Simulation summary

Compound	Space group	Case	Theory	Remark	Result	experiment
ordered Zr0.75Ti0.25O2	Amm2, No. 38	-1.5% uniaxial strain along [100]	optB88-vdW	doubtful	direction-averaged hole mass m_h (harmonic mean) 1.761 m_0	-
wurtzite AlSb	P63mc, No. 186	-2.4% biaxial strain in the (11-20) plane	DFT-PBEsol	-	calculated E_g^dir 0.729 eV	unstrained AlSb (phase not stated): smallest direct gap 2.3 eV (0 K, at zone centre)
GeSe	-	two-dimensional (2D) nanosheet, on the lattice of SnSe	DFT-PBE	-	lowest zone-center optical phonon frequency (negative if imaginary) 70.62 cm-1	-
W4S5Te3	Cm	-	PBE0+D3(BJ)-ATM	-	calculated band gap 1.76 eV	-
InSc6B2Sb	P4/mmm, No. 123	-	PET-OMAD-S (machine-learned potential)	-	atomic volume 19.5 Å3/atom	-
Sb2Sn2O7	Fd-3m, No. 227	-	MACE-MPA-0 (machine-learned potential)	-	VRH shear modulus G 73.60 GPa; Young's modulus (Voigt–Reuss–Hill average) 189.6 GPa; elastic stiffness coefficient c11 258.2 GPa; elastic stiffness coefficient c12 94.95 GPa; elastic stiffness coefficient c44 68.69 GPa; VRH Poisson's ratio 0.288	-
TiMo2VTe8	Pm	-	r2SCAN+rVV10	-	near-Fermi-level density of states (DOS, window half-width ≈ 0.4 eV) 0.468 states/eV per atom	-
vacancy-ordered double perovskite PdCs2I6	-	-	DFT-PBEsol	-	density ρ 5.394 g/cm3; mean nearest-neighbour distance 2.969 Å; lattice constant a 11.18 Å; average Cs-site bond length (12 nearest neighbors) 3.953 Å	a = 11.332 Å (single crystal, single-crystal X-ray diffraction)